## Sn5Te6 (C2/m), substitutional I impurity at the Te site (site 1 of 2), 1 in 18
MACE-MPA-0 (machine-learned potential) results
ΔE_sub: -0.7 eV

## Ca2MgS3 (Immm)
r²SCAN results
orientationally averaged effective hole mass (harmonic average): 0.543 m₀
median photon energy of the optical transitions: 7.012 eV

## YIn3Te4 (R-3m), neutral In interstitial, 32-atom cell
r2SCAN+SOC results
DOS within ~0.4 eV of EF: 0.302 states/eV per atom

## La2AsSb (P63/mmc), (11-20) surface, 11.0 Å film
r²SCAN results
electron affinity: 3.5 eV

## Au2Mg4Zn (R-3m)
PBEsol results
DOS within ~0.4 eV of EF: 0.285 states/eV per atom

## Fe4Si2Zr (P42/mnm)
r²SCAN results
DOS within ~0.4 eV of EF: 0.647 states/eV per atom
spin polarization P close to the Fermi level: -21.15 %
largest atomic spin magnetic moment: 2.482 μB

## Ge4Si5C3 (P3m1), neutral Si vacancy (site 4 of 5), 48-atom cell, from the pure elements
r2SCAN+D3(BJ)+SOC results
remark: doubtful: it includes the strain energy of another functional's geometry
energy of formation: -0.5 eV

## SnTe5 (P2/m)
optB86b-vdW results
remark: doubtful: it includes the strain energy of another functional's geometry
ΔHf: -0.1 eV/atom

## Ag2Sc2Se3Sr2Te3 (Amm2)
r2SCANh results
threshold energy for strong absorption (10 per micrometer): 2.489 eV
reflectance (589 nm): 28.34 %
optical constant n at 589 nm: 3.274
Im(ñ) at 589 nm: 0.091
optical constant n at 193 nm: 1.968
Im(ñ) at 193 nm: 1.860

## Ir3Ti2Zr3 (P63/mcm), substitutional Fe impurity at the Ir site, 8.33% Fe
r²SCAN results
DOS within ~0.4 eV of EF: 0.942 states/eV per atom

## cubic InSc3, neutral vacant Sc site, 32-atom cell
PBEsol results
DOS within ~0.4 eV of EF: 1.368 states/eV per atom

## Ga3AlP4 (C2221), Zn substituting for Ga (site 1 of 2), 1 in 12
HSE06 results
calculated largest spacing between adjacent energy levels near the Fermi level: 2.178 eV
calculated HOMO-LUMO gap: 0.000 eV

## Cl6HgRbTl(11-20) (P312), 10.2 Å film
HSE06 results
electron affinity: 4.8 eV

## AlS (Fm-3m)
PBEsol results
mean atomic volume: 17 Å^3/atom

## N6Nb2TiV3 (P1), neutral vanadium-on-Nb antisite defect (site 1 of 2), 36-atom cell
PBEsol results
DOS within ~0.4 eV of EF: 0.592 states/eV per atom

## Al2LaY (P4/mmm), substitutional Cd impurity at the Al site, 1 in 16
LDA results
DOS within ~0.4 eV of EF: 0.550 states/eV per atom

## chalcopyrite As2MgSi (I-42d)
optB86b-vdW results
calculated largest spacing between adjacent energy levels near the Fermi level: 1.203 eV
calculated HOMO-LUMO gap: 1.203 eV
expt.: band gap 1.83 eV

## Hf3ZrV4C6N2 (Pm)
HSE06 results
mean atomic volume: 10 Å^3/atom

## tetragonal BCr2, substitutional S impurity at the B site, 1 in 8
PET-MAD-S 1.6 (machine-learned potential) results
ΔE_sub: 1.0 eV

## LaMgPd(10-10) (P-62m), 13.2 Å film
r²SCAN results
DOS within ~0.2 eV of EF: 0.808 states/eV per atom

## CaLa2Zn3 (P4/mmm)
HSE06 results
DOS within ~0.4 eV of EF: 0.650 states/eV per atom

## Mo4Ta3 (R-3m)
r²SCAN results
mean atomic volume: 17 Å^3/atom

## AuBiOS (Cmme)
SG4 results
DOS within ~0.4 eV of EF: 0.049 states/eV per atom

## C3Si5 (P3m1)
GFN1-xTB (tight binding) results
DOS within ~0.4 eV of EF: 0.263 states/eV per atom